Simulation summary

BLYP predicts that pyrochlore La2Hf2O7 (Fd-3m) has an a of 10.942 angstrom. In the lab, it shows a = 10.78 Å (pyrochlore).
B3LYP predicts that MnBr₂ (P3̄m1) (remark: it relaxed far from the starting structure) has a ΔEf of -1.34 eV/atom. Experiment gives it a formation enthalpy of -92 kcal/mol (298 K, from Mn(s) and liquid Br2, evaluated from literature data).
vdW-DF-cx predicts that beta-K2SO4-type Tl₂SeO₄ has an a of 7.952 angstrom, a b of 5.921 angstrom and a unit-cell parameter c of 10.995 angstrom. Experiment gives Tl2SeO4 (Pnma) a = 7.939, b = 6.084, c = 10.965 Å (diffraction, on the paper's own axes).
r2SCAN+rVV10 gives monoclinic HfO2 (P21/c) an a of 5.091 angstrom, a b of 5.184 angstrom, a unit-cell parameter c of 5.260 angstrom and an angle between the a and c axes of 99.27 °. Experimentally, HfO2 (P21/c) has a = 5.116, b = 5.172, c = 5.295 Å (on the paper's own axes).
r2SCAN0 predicts that C14 ScFe₂ has a ΔEf of -0.08 eV/atom.
vdW-DF2 gives pyrite-type PtAs₂ a ΔEf of -0.37 eV/atom. Measurements on PtAs2 (Pa-3) find a formation enthalpy of -175.7 kJ/mol (powder, 298 K, torsion effusion decomposition pressures).
BEEF-vdW gives H₃PO₄ (P2₁/c) a ΔEf of -1.46 eV/atom. In the lab, H3PO4 (P21/c) shows a formation enthalpy of -1279 kJ/mol (298.15 K).
r2SCAN0 predicts that BeTe (F4̄3m) has an a of 5.637 angstrom. In the lab, it shows a = 5.626 Å (sphalerite, 298 K).